crystal  space group  case  functional  remark  result  experiment
Zr$_{2}$Co  I4/mcm  -  r2SCAN  -  volume 18.4 Å³ per atom  volume = 18.62 Å³/atom (diffraction)
FeIr$_{7}$  Fm$\bar{3}$m  at 10 gigapascals  SevenNet-l3i5 (machine-learned potential)  not the ground state  volume 13.8 Å³ per atom  -
ZrGaAl$_{2}$  I4/mmm  at 5 gigapascals  PBEsol  without LO-TO splitting  top optical phonon 327 cm⁻¹  -
SnZrPb$_{2}$O$_{7}$  C2  -  HSE06  -  density 8.099 g/cm³; mean distance to the nearest neighbour 2.098 Å; lattice constant a 7.473 Å; lattice constant b 7.506 Å; lattice constant c 5.384 Å; β of the conventional cell 91.11 °  -
Mn2CoGa  F-43m  +0.8% biaxial strain in the (111) plane  r2SCAN  -  net moment 2.00 μB per atom  unstrained Mn2CoGa (F-43m): saturation moment per atom = 0.505 μB (polycrystal, SQUID magnetometry at 5 K in 5 T)
tetragonal RbK4CuO2S  #123  -  LDA  -  energy of formation -1.21 eV per atom  -
ordered GaAs$_{0.8}$Sb$_{0.2}$  Imm2  -  PBEsol  -  volume 23.8 Å³ per atom  -
Sc$_{2}$In$_{3}$GaN$_{6}$  C2/m  -  PBEsol  -  hole mass (harmonic mean over directions) 0.577 m_e; shear modulus (Hill average) 109.0 GPa; Young's modulus (Hill average) 275.5 GPa; Poisson's ratio (Hill average) 0.263; longitudinal speed of sound in a polycrystal 6.952 km/s  -
MgSn$_{2}$O$_{5}$  Cmcm  -  r2SCAN  -  lowest optical phonon at the zone centre (negative if imaginary) 87.69 cm⁻¹; mean lattice thermal conductivity at 300 K 10.79 W/(m K); mean lattice thermal conductivity at 300 K with a single isotope of each element 10.91 W/(m K)  -
V$_{2}$PdAgS$_{4}$  P$\bar{3}$m1  -  r2SCAN  doubtful  resistivity from phonons at 300 K (in the basal plane) 80.25 μΩ cm; resistivity from phonons at 300 K (along c) 285.3 μΩ cm; electron-phonon coupling constant λ 0.329; electrons' mean free path at 300 K 3.755 nm  -
Ba2Rh2Al  R-3m  -  r2SCAN  -  density of states within about 0.2 eV of the Fermi level 0.651 states/eV per atom  -
In$_{2}$AlP$_{2}$Sb  P3m1  -  PBEsol+D3(BJ)  -  calculated band gap 0.00 eV  -